Calculated properties

Nb2V2CN3 (Imm2, #44) (-1.5% [001] uniaxial strain) was studied in r2SCAN, where its lattice constant a equals 2.905 Å, its lattice constant b equals 11.05 Å, its lattice constant c equals 4.893 Å, its density equals 7.229 g/cm³, its mean distance to the nearest neighbour equals 2.105 Å and its shortest distance from Nb to its first shell of neighbours equals 2.114 Å.

HfZr5N6 (C2/m, #12) was studied in PBE, where its lattice constant a equals 5.605 Å, its lattice constant b equals 9.718 Å, its lattice constant c equals 5.605 Å, its density equals 8.291 g/cm³, its mean distance to the nearest neighbour equals 2.274 Å and its β of the conventional cell equals 109.5 °.

Experimentally, unstrained CdS (hawleyite, F-43m) has a density of 4.87 g/cm³ (calculated from X-ray cell). Experimentally, unstrained CdS (zincblende, F-43m) has a = 5.82 Å (synthetic). zinc-blende cadmium sulphide (F-43m, #216) (-1% [111] uniaxial strain) was studied in PBE, where its lattice constant a equals 5.908 Å, its density equals 4.654 g/cm³, its mean distance to the nearest neighbour equals 2.555 Å, its shortest distance from S to its first shell of neighbours equals 2.555 Å, its longest distance from S to its first shell of neighbours equals 2.559 Å and its mean transverse strain equals 0.295 %.

In experiments on Nb3Ni3C (Fd-3m), a = 11.698 Å (eta (filled Ti2Ni type)). Within PBE, Nb3Ni3C (Fd-3m, #227) is found to have a lattice constant a of 11.39 Å.

TaCrP8 (C2, #5) (+2% biaxial strain parallel to (001)) was studied in PBEsol, where its lattice constant a equals 5.371 Å, its lattice constant b equals 11.23 Å, its lattice constant c equals 5.782 Å, its density equals 4.905 g/cm³, its mean distance to the nearest neighbour equals 2.262 Å and its shortest distance from P to its first shell of neighbours equals 2.217 Å.

Within PBE, Sn2Pb3Si3 (R3m) is found to have a lattice constant a of 4.483 Å, a lattice constant c of 44.68 Å, a density of 6.041 g/cm³, a mean distance to the nearest neighbour of 2.722 Å, a shortest distance from Pb to its first shell of neighbours of 2.711 Å and a longest distance from Pb to its first shell of neighbours of 2.966 Å.

Within r2SCAN, LaTaSe4 (Cmc21, #36) (external pressure of 0.5 GPa) is found to have a lattice constant a of 5.034 Å, a lattice constant b of 17.69 Å, a lattice constant c of 7.108 Å, a density of 6.672 g/cm³, a mean distance to the nearest neighbour of 2.588 Å and a shortest distance from Ta to its first shell of neighbours of 2.401 Å.

PbHfO3 (lead hafnate) (R3m, #160) (-1% biaxial strain parallel to (0001)) was studied in PBE, where its lattice constant a equals 5.820 Å, its lattice constant c equals 7.380 Å, its density equals 9.979 g/cm³, its mean distance to the nearest neighbour equals 2.122 Å, its shortest distance from O to its first shell of neighbours equals 2.031 Å and its longest distance from O to its first shell of neighbours equals 2.152 Å.

Within PBE, Ti8NiCu3 (P4/mmm) is found to have a lattice constant a of 2.948 Å and a lattice constant c of 21.10 Å.

Within PBE, Er2Cr15Ga2C3 (R-3m, #166) is found to have a lattice constant a of 8.683 Å and a lattice constant c of 12.69 Å.

Within PBEsol, L10 PtNi (P4/mmm, #123) is found to have a lattice constant a of 2.680 Å, a lattice constant c of 3.546 Å, a density of 16.54 g/cm³, a mean distance to the nearest neighbour of 2.595 Å, a shortest distance from Ni to its first shell of neighbours of 2.595 Å and a longest distance from Ni to its first shell of neighbours of 2.680 Å.

Experimentally, PbSnS2 (teallite, Pnma) has a density of 6.567 g/cm³ (calculated from X-ray cell). Within PBEsol, PbSnS2 (Pmm2) is found to have a lattice constant a of 4.116 Å, a lattice constant b of 5.823 Å, a lattice constant c of 4.152 Å, a density of 6.509 g/cm³ and a mean distance to the nearest neighbour of 2.837 Å.

ordered Ge0.5Si0.5O2 (C2, #5) was studied in PBE, where its lattice constant a equals 9.009 Å, its lattice constant b equals 5.107 Å, its lattice constant c equals 8.498 Å, its density equals 2.798 g/cm³, its mean distance to the nearest neighbour equals 1.683 Å and its β of the conventional cell equals 90.97 °.

PdNiGeSi (Pmn21, #31) was studied in PBE, where its lattice constant a equals 3.414 Å, its lattice constant b equals 5.612 Å, its lattice constant c equals 6.043 Å, its density equals 7.625 g/cm³, its mean distance to the nearest neighbour equals 2.394 Å and its shortest distance from Si to its first shell of neighbours equals 2.352 Å.

LaSb2FeO6 (R3, #146) (external pressure of 7.5 GPa) was studied in PBEsol, where its lattice constant a equals 5.838 Å, its lattice constant c equals 13.24 Å, its density equals 6.809 g/cm³, its mean distance to the nearest neighbour equals 2.059 Å, its shortest distance from O to its first shell of neighbours equals 1.994 Å and its longest distance from O to its first shell of neighbours equals 2.268 Å.

Within r2SCAN+D3(BJ), CuC5N3H4S (P21, #4) (external pressure of 4 GPa) is found to have a lattice constant a of 3.483 Å, a lattice constant b of 10.23 Å, a lattice constant c of 7.824 Å, a density of 2.458 g/cm³, a mean distance to the nearest neighbour of 1.224 Å and a shortest distance from S to its first shell of neighbours of 1.625 Å.

ordered InAs0.6Sb0.4 (I-4m2, #119) was studied in PBEsol, where its lattice constant a equals 4.441 Å, its lattice constant c equals 31.16 Å, its density equals 5.634 g/cm³, its mean distance to the nearest neighbour equals 2.701 Å, its shortest distance from Sb to its first shell of neighbours equals 2.789 Å and its longest distance from Sb to its first shell of neighbours equals 2.791 Å.

As measured, MgF2 (tetragonal, P42/mnm) at ambient pressure has a density of 3.177 g/cm³ (single crystal, 298 K). Within PBEsol, fluorite-type magnesium fluoride (external pressure of 4 GPa) is found to have a lattice constant a of 4.871 Å, a density of 3.580 g/cm³, a mean distance to the nearest neighbour of 2.109 Å, a shortest distance from Mg to its first shell of neighbours of 2.109 Å, a longest distance from Mg to its first shell of neighbours of 2.109 Å and a change in volume of -3.161 %.

CdHgS2 (R3m) (-2.4% biaxial strain in the (0001) plane) was studied in r2SCAN, where its lattice constant a equals 4.084 Å, its lattice constant c equals 20.90 Å, its density equals 6.224 g/cm³, its mean distance to the nearest neighbour equals 2.533 Å, its shortest distance from S to its first shell of neighbours equals 2.529 Å and its longest distance from S to its first shell of neighbours equals 2.553 Å.

Within PBE, CsCrP2Se7 (C2, #5) is found to have a lattice constant a of 9.229 Å, a lattice constant b of 10.30 Å, a lattice constant c of 7.441 Å, a density of 3.794 g/cm³, a mean distance to the nearest neighbour of 2.396 Å and a β of the conventional cell of 98.25 °.

HfTi6N7 (I4/mmm, #139) was studied in r2SCAN, where its lattice constant a equals 3.034 Å, its lattice constant c equals 30.04 Å, its density equals 6.769 g/cm³, its mean distance to the nearest neighbour equals 2.105 Å, its shortest distance from Hf to its first shell of neighbours equals 2.146 Å and its longest distance from Hf to its first shell of neighbours equals 2.210 Å.

As measured, unstrained Ni2In3 (P-3m1) has a = 4.39 Å (experimental value quoted from a crystallographic compilation). Ni2In3 (P-3m1, #164) (+1% biaxial strain parallel to (11-20)) was studied in PBEsol, where its lattice constant a equals 4.367 Å, its lattice constant c equals 5.330 Å, its density equals 8.797 g/cm³, its mean distance to the nearest neighbour equals 2.623 Å, its shortest distance from In to its first shell of neighbours equals 2.614 Å and its longest distance from In to its first shell of neighbours equals 3.166 Å.

Within PBEsol, ordered In0.75Ga0.25P0.5As0.5 (Pm, #6) is found to have a lattice constant a of 7.195 Å, a lattice constant b of 4.149 Å, a lattice constant c of 7.219 Å, a density of 5.114 g/cm³, a mean distance to the nearest neighbour of 2.502 Å and a β of the conventional cell of 109.4 °.

InGaS2 (P-6m2) was studied in PBE+D3(BJ), where its lattice constant a equals 3.730 Å, its lattice constant c equals 15.86 Å, its density equals 4.322 g/cm³ and its mean distance to the nearest neighbour equals 2.442 Å.

Lu4Fe3C6 (R-3m, #166) was studied in PBE, where its lattice constant a equals 5.383 Å and its lattice constant c equals 21.00 Å.

Within PBEsol, ordered Hf0.5Zr0.5 (P-6m2, #187) (+1% biaxial strain parallel to (0001)) is found to have a lattice constant a of 3.200 Å, a lattice constant c of 5.025 Å, a density of 10.05 g/cm³, a mean distance to the nearest neighbour of 3.119 Å, a shortest distance from Zr to its first shell of neighbours of 3.119 Å and a longest distance from Zr to its first shell of neighbours of 3.200 Å.

Within rev-vdW-DF2, Ge2SbAlTe5 (P3m1, #156) (external pressure of 1 GPa) is found to have a lattice constant a of 4.158 Å, a lattice constant c of 16.70 Å, a density of 6.190 g/cm³, a mean distance to the nearest neighbour of 2.896 Å, a shortest distance from Ge to its first shell of neighbours of 2.902 Å and a change in volume of -2.348 %.

Within PBE, ZrWGe4 (P2) (+1% biaxial strain in the (001) plane) is found to have a lattice constant a of 6.940 Å, a lattice constant b of 5.077 Å, a lattice constant c of 8.680 Å, a density of 9.214 g/cm³, a mean distance to the nearest neighbour of 2.690 Å and a shortest distance from W to its first shell of neighbours of 2.676 Å.

Within PBE, HfTaO4 (R-3m, #166) (-1.5% [0001] uniaxial strain) is found to have a lattice constant a of 3.570 Å, a lattice constant c of 17.38 Å, a density of 11.00 g/cm³, a mean distance to the nearest neighbour of 2.169 Å, a shortest distance from Ta to its first shell of neighbours of 2.158 Å and a longest distance from Ta to its first shell of neighbours of 2.177 Å.

Within r2SCAN+D3(BJ), ordered MoReS0.5Se3.5 (P3m1, #156) (external pressure of 4 GPa) is found to have a lattice constant a of 3.232 Å, a lattice constant c of 24.67 Å, a density of 8.551 g/cm³, a mean distance to the nearest neighbour of 2.487 Å, a shortest distance from Re to its first shell of neighbours of 2.491 Å and a longest distance from Re to its first shell of neighbours of 2.518 Å.

Within PBE, CuPt-ordered Ga0.5Al0.5As (external pressure of 1.5 GPa) is found to have a lattice constant a of 4.030 Å, a lattice constant c of 19.73 Å, a density of 4.425 g/cm³, a mean distance to the nearest neighbour of 2.466 Å, a shortest distance from Al to its first shell of neighbours of 2.463 Å and a longest distance from Al to its first shell of neighbours of 2.465 Å.

Within PBE, quaternary Heusler MnCoNiSn is found to have a lattice constant a of 6.037 Å, a density of 8.793 g/cm³ and a mean distance to the nearest neighbour of 2.614 Å.